DFT results

Crystal	Space group	System	experiment	Method	Remark	Result
Cs₂SrZn₂S₄	C2/m, monoclinic	-	-	r2SCAN+D3(BJ)-ATM	doubtful	hole mass (harmonic mean over directions) 0.961 m_e
SrGaSi	P-6m2, hexagonal	Zn on the Ga site, substitution level 1/8	-	DFT (r2SCAN)	-	density of states within about 0.4 eV of the Fermi level 0.319 states/eV per atom
Sc6Bi3Te2S	C2/m	-	-	r2SCAN+SOC	-	density of states within about 0.4 eV of the Fermi level 0.538 states/eV per atom
InBiO2	R-3m	(11-20) surface, 8.4 Å film	-	hybrid DFT (HSE06)	-	calculated band gap 0.00 eV
(100) RbMgBi surface	P4/nmm, tetragonal	d_slab = 12.4 Å	-	DFT-PBEsol	-	electron affinity 3.06 eV
Li3BrI2	Imm2	(010) surface, 13.1 Å film	-	hybrid DFT (HSE06)	-	calculated band gap 5.37 eV
Y5ScAs3Te3	Cm	-	-	hybrid DFT (HSE06)	-	density of states within about 0.4 eV of the Fermi level 0.333 states/eV per atom; energy of mixing from Sc2AsTe and Y2AsTe in the R-3m structure 8.529 meV/atom
Ti3Cu2Al	P4/mmm	neutral H interstitial, 24-atom cell, from the pure elements	-	TPSS	doubtful: it includes the strain energy of another functional's geometry	defect formation energy -0.30 eV
(010) MgZn₂S₃ surface	Imm2, orthorhombic	d_slab = 5.8 Å	-	OFR2	doubtful: the result may owe much to the strain of another method's geometry	electron affinity 3.51 eV
(10-10) W₂Fe₃Si surface	P6₃/mmc, hexagonal	d_slab = 4.1 Å	-	DFT-PBEsol	-	net moment 0.83 μB per atom
(110) Li₈Pb₃ surface	C2/m, monoclinic	d_slab = 8.1 Å	-	hybrid DFT (HSE06)	-	calculated band gap 0.00 eV
Au6Ag5Ge	Immm	neutral Ag-on-Au antisite (next to 6 Ag, 4 Au and 2 Ge), 36-atom cell	-	DFT (r2SCAN)	-	density of states within about 0.4 eV of the Fermi level 0.290 states/eV per atom
YCuMoWO₈	P1, triclinic	-	-	DFT-PBEsol	-	energy of formation -2.24 eV per atom
HfSn₄S₉Se	-	neutral S vacancy (site 9 of 9) in a sheet, 30-site supercell	-	DFT-PBEsol	-	ionization potential 5.53 eV
PtSi	-	slab cut parallel to the (110) plane, about 8 Å thick, with germanium in place of the outermost silicon	-	DFT (r2SCAN)	-	work function 4.75 eV
NbAu₂	P6/mmm, hexagonal	-	volume = 16.69 Å³/atom (diffraction)	DFT (r2SCAN)	-	volume 17.2 Å³ per atom